Simulation summary

Crystal & Symmetry & System & Method & Result & lab value \\
\hline
AgInTe$_2$ (silver indium ditelluride) & I-42m & - & PET-MAD-S 1.6+D3(BJ) (machine-learned potential) & ΔE$_f$ -0.3 eV/atom & AgInTe2 (I-42d): formation enthalpy = -115 kJ/mol (at 298 K, by electromotive force measurements) \\
GeSnO$_4$ & P2/c & - & PET-OMAD-S (machine-learned potential) & average volume per atom 11 Å^3/atom & - \\
NiIrW$_2$ & Pmm2 & uniaxially strained by -3% along [100] & HSE06 & D(E) averaged from about 0.2 eV below to about 0.2 eV above E$_F$ 0.467 states/eV per atom; average Fermi velocity 5.501 10⁵ m/s; E$_{strained}$ − E$_{unstrained}$ 22.31 meV atom⁻¹; uniaxial stress (tension positive) -18.29 GPa & - \\
CdBaO$_2$ & P3$_1$21 & - & HSE06 & theoretical E$_g$^dir 2.996 eV & - \\